Computed values

Calculations on trigonal ZnHgMg4Te6 (space group P3m1) with DFT-HSE06 yield a lowest optical-branch frequency at the BZ center (negative for an imaginary mode) of 19.10 1/cm. Calculations on tetragonal PtRu (space group P4/mmm) with HSEsol yield a calculated energy gap of 0.0 eV. Calculations on tetragonal Sn3AuBa (space group I4mm) with WC yield a calculated energy gap of 0.0 eV. Experiment gives MoB2 (P6/mmm) at ambient pressure a volume of 8.14 Å³/atom (diffraction). Calculations on β-MoB2 (space group R-3m) (at 2.5 GPa) with HSE12s yield a volume of 9 Å^3/atom. Calculations on MgCdHg3S5 (space group R3m) with DFT-PBEsol yield a volume of 25 Å^3/atom. Calculations on orthorhombic NiPtFe4 (space group Cmmm) with DFT-r2SCAN yield a lowest optical-branch frequency at the BZ center (negative for an imaginary mode) of 126.5 1/cm. With DFT-HSE06, we obtain for rhombohedral lithium zinc arsenide (space group R-3m) a CBM effective mass of 0.12 m₀. Experiment gives unstrained PtFe3 (Pm-3m) an ordered moment of 2.7 μB (for Fe). With DFT-PBEsol, we obtain for L12 PtFe3 (biaxially strained by -1.5% in the (111) plane) a near-Fermi-level density of states (DOS, window half-width ≈ 0.2 eV) of 1.244 states/eV per atom, an average electron speed at the Fermi level of 2.991 10⁵ m/s, a spin polarization P close to the Fermi level of -21.27 %, a maximum local spin moment of 2.535 Bohr magnetons, a strain energy of 6.142 meV atom⁻¹ and an avg. in-plane stress (+ = tension) of -5.618 GPa. Calculations on tetragonal Al4InPt5 (space group P4/mmm) (lattice fixed to that of Rh5InAl4) with DFT-r2SCAN yield a mean nearest-neighbor separation of 2.593 Å and a d_avg (Pt site to first-shell neighbours) of 2.694 Å. Calculations on tetragonal ZrRb2Cl4Br2 (space group I4/mmm) (lattice fixed to that of Rb2TiCl4Br2) with DFT-r2SCAN yield a static dielectric constant κ of 7. Calculations on hexagonal Sc2SeS (space group P63/mmc) with DFT-PBEsol yield a volume of 18 Å^3/atom. Calculations on monoclinic BeCsBrCl2 (space group Cc) (uniaxial ε_[100] = +2.4%, ε_⊥ = 0) with r²SCANh yield a calculated direct gap E_g,dir of 6.479 eV. Calculations on rhombohedral ZnCd2CaSe4 (space group R3m) with SCAN+rVV10 yield a volume of 28 Å^3/atom. With PBEsol+D3(BJ), we obtain for NaLi2BiBr6 (space group R-3) a volume of 27 Å^3/atom. With DFT-r2SCAN, we obtain for PtAl4Si (space group R-3m) a heat of formation of -0.5 eV per atom. With PET-OMat-S (machine-learned potential), we obtain for trigonal NaKTeBr6 (space group P312) a B_0 of 9 GPa.